Crystal	Space group	expt.	Method	Remark	Result
tin difluoride	Fm3̄m	-	DFT (PBEsol)	-	average ε_∞ 3.881; polarization-averaged long-wavelength refractive index 1.970; double refraction (n_e − n_o) 0.000
RbMgCl3	P63/mmc	-	DFT (PBE)	-	average ε_∞ 2.570
half-Heusler VCoSn	F4̄3m	-	DFT (PBE)	doubtful	average ε_∞ 32.24; polarization-averaged long-wavelength refractive index 5.678
Sc₃AlGa₂N₆	C2/m	-	DFT (PBE)	-	average ε_∞ 8.659; polarization-averaged long-wavelength refractive index 2.943
InGaS₃	R3c	-	r2SCAN meta-GGA	doubtful	average ε_∞ 8.761; polarization-averaged long-wavelength refractive index 2.960
rhombohedral cadmium metatitanate	-	-	DFT (PBEsol)	-	average ε_∞ 5.767; polarization-averaged long-wavelength refractive index 2.401; double refraction (n_e − n_o) -0.160
ScGaAl₂O₆	R3	-	DFT (PBEsol)	-	average ε_∞ 4.030; polarization-averaged long-wavelength refractive index 2.007; double refraction (n_e − n_o) -0.061
HfSnO₄	Pmma	-	r2SCAN meta-GGA	-	average ε_∞ 2.830; polarization-averaged long-wavelength refractive index 1.682
cubic gallium mononitride	-	electronic permittivity = 5.35 (zinc blende, single crystal, 300 K), refractive index = 2.3 (zinc blende, infrared)	DFT (PBEsol)	-	average ε_∞ 5.968; polarization-averaged long-wavelength refractive index 2.443; double refraction (n_e − n_o) 0.000
alpha-beryllium diiodide	-	refractive index = 1.988 (orthorhombic, at 589 nm, greatest principal value)	r2SCAN+D3(BJ)	-	average ε_∞ 3.611; polarization-averaged long-wavelength refractive index 1.900
Li2HgI4	P-42m	-	DFT (PBE)	-	average ε_∞ 4.142; polarization-averaged long-wavelength refractive index 2.035
Na4Li2CdBr8	I4/mmm	-	DFT (PBEsol)	-	average ε_∞ 3.232
In₃Al₂GaN₆	Cm	-	DFT (PBEsol)	doubtful	average ε_∞ 6.999
HfTiZr2O8	P-1	-	DFT (PBEsol)	-	average ε_∞ 5.662; polarization-averaged long-wavelength refractive index 2.379
In2AlGaO6	R3	-	DFT-LDA	-	average ε_∞ 4.318; polarization-averaged long-wavelength refractive index 2.078; double refraction (n_e − n_o) -0.068
germanium(IV) selenide	Ibam	GeSe2 (phase not stated): refractive index = 2.83 (at 589 nm, middle principal value)	PBE+D3(BJ)	doubtful	average ε_∞ 7.111; polarization-averaged long-wavelength refractive index 2.667
ferroelectric lithium metaniobate	-	electronic permittivity = 4.5 (single crystal, at 1060 nm, square of refractive index at 1.06 um), refractive index = 2.2 (at 1060 nm, 298 K), size of the birefringence = 0.0898 (single crystal, at 650 nm)	r2SCAN meta-GGA	-	average ε_∞ 4.900; polarization-averaged long-wavelength refractive index 2.213; double refraction (n_e − n_o) -0.058
barium zinc tungstate	Fm3̄m	-	DFT (PBEsol)	-	average ε_∞ 4.995; polarization-averaged long-wavelength refractive index 2.235; double refraction (n_e − n_o) 0.000
Y₄MgZnS₈	F4̄3m	-	DFT (PBEsol)	doubtful	average ε_∞ 6.171; polarization-averaged long-wavelength refractive index 2.484
Li₂TaNbO₆	R3	-	DFT (PBE)	-	average ε_∞ 5.220; polarization-averaged long-wavelength refractive index 2.285; double refraction (n_e − n_o) -0.015
MgZnO₂	Cmmm	-	DFT (PBEsol)	-	average ε_∞ 3.609; polarization-averaged long-wavelength refractive index 1.900
MgZn2CdO4	Pm	-	DFT (PBEsol)	doubtful	average ε_∞ 5.814; polarization-averaged long-wavelength refractive index 2.411
Zn3F2Br4	I4/mmm	-	DFT (PBEsol)	-	average ε_∞ 3.632; polarization-averaged long-wavelength refractive index 1.906
NaLiZn₃Te₄	P4̄3m	-	DFT (PBEsol)	doubtful	average ε_∞ 8.143
Au3NbSe2S2	Cmm2	-	DFT (PBE)	doubtful	average ε_∞ 7.931
Na2BrCl	P4/mmm	-	DFT (PBE)	-	average ε_∞ 2.695; polarization-averaged long-wavelength refractive index 1.642; double refraction (n_e − n_o) -0.003
rock-salt ZnO	Fm-3m	ZnO (P63mc): electronic permittivity = 3.72; ZnO (phase not stated): refractive index = 2.01 (at 589 nm, hexagonal); ZnO (zincite, P63mc): size of the birefringence = 0.016 (at 589 nm, uniaxial positive)	PBE+D3	-	average ε_∞ 5.520; polarization-averaged long-wavelength refractive index 2.349; double refraction (n_e − n_o) 0.000
SiGe5N8	I-4	-	DFT (PBEsol)	-	average ε_∞ 5.597; polarization-averaged long-wavelength refractive index 2.366; double refraction (n_e − n_o) -0.003
BiOBr	Pnma	BiOBr (layered BiOBr, P4/nmm): refractive index = 2.2 (nanostructure, at 1550 nm, in the basal plane, spectral ellipsometry)	DFT (PBEsol)	-	average ε_∞ 6.742; polarization-averaged long-wavelength refractive index 2.596
Sn5GeC6	P31m	-	DFT (PBEsol)	doubtful	average ε_∞ 9.470; polarization-averaged long-wavelength refractive index 3.077
Ge3Si3N8	R3	-	DFT (PBEsol)	-	average ε_∞ 5.175
CsRbPtCl₆	F4̄3m	-	DFT (PBEsol)	-	average ε_∞ 3.290; polarization-averaged long-wavelength refractive index 1.814; double refraction (n_e − n_o) 0.000